Calculated properties

At the HSE06 level, MgCdZnSe3 (Imm2) shows a calculated band gap of 2.31 eV.
According to HSE06, BaLaP2Pd2 (P-3m1) (at 1.5 gigapascals) has a calculated band gap of 0.00 eV.
According to PBEsol+DMFT, ZnAgRhH6 (F-43m) has a calculated band gap of 1.36 eV.
At the HLE17 level, Ag2CdGeS2Se2 (Fmm2) (using the Ag2CdSiS2Se2 cell parameters) shows a calculated band gap of 0.96 eV.
At the HSE06 level, CsNO2 (Imm2) shows a calculated band gap of 4.47 eV.
At the r2SCAN+D3(BJ)-ATM level, Cl6Na2Sn (P-31m) shows a calculated band gap of 2.95 eV.
At the evGW0@r2SCAN level, BeCdMgSe4Zn (I-4) shows a calculated band gap of 3.40 eV.
At the LDA level, ordered ZrSiSe0.5S0.5 (P4mm) shows a calculated band gap of 0.00 eV.
According to BLYP, Ca2O3V (Immm) (ε_[010] = +1.6%, uniaxial) has a calculated band gap of 1.23 eV.
At the DD-r2SCANH level, GaO4Ta (Cmmm) (ε_[100] = +3%, uniaxial) shows a calculated band gap of 3.98 eV. Experiment gives unstrained GaO4Ta (P2/c) a band gap of 4.61 eV (powder, diffuse reflectance).
At the PBEsol level, AsCZr2 (P6_3/mmc) (using the Ti2CAs cell parameters) shows a calculated band gap of 0.00 eV.
According to evGW@r2SCAN, KS3Tl (Cmc2_1) (strained +1.12% in shear between [001] and [010]) has a calculated band gap of 2.41 eV.
According to DSH+SOC, MgPb2S2Se (P-3m1) (using the Pb2CdS2Se cell parameters) has a calculated band gap of 0.77 eV.
According to PBE0, Cd2OSe (I-42d) has a calculated band gap of 1.48 eV.
According to HSE06, cristobalite-type AsBO4 (I-4) (biaxially strained by +2.4% in the (110) plane) has a calculated band gap of 6.75 eV.
According to HSE06, TlSbF6 (C2/m) (-1% biaxial strain in the (001) plane) has a calculated band gap of 5.35 eV.